C9H10N4O3 (#2) by r²SCAN+rVV10 -> electrons per atom (filled shells, N 2p) 3.5, band centre from the valence band top (filled shells, N 2p) -5.63 eV
Cu2Pt5Ta (#139) by r2SCAN -> formation energy -0.48 eV/atom
Ba3Au4 (Immm) by r2SCAN -> elastic constant (C11) 55.4 GPa, elastic constant (C12) 30.3 GPa, elastic constant (C13) 22.6 GPa, elastic constant (C22) 60.2 GPa, elastic constant (C23) 29.7 GPa, elastic constant (C33) 60.0 GPa
(NH4)2Cu(PO3F)2·2H2O (#12) by r²SCAN+rVV10 -> volume 8.5 Å³/atom [lab value: volume 8.93 Å³/atom (293 K, diffraction)]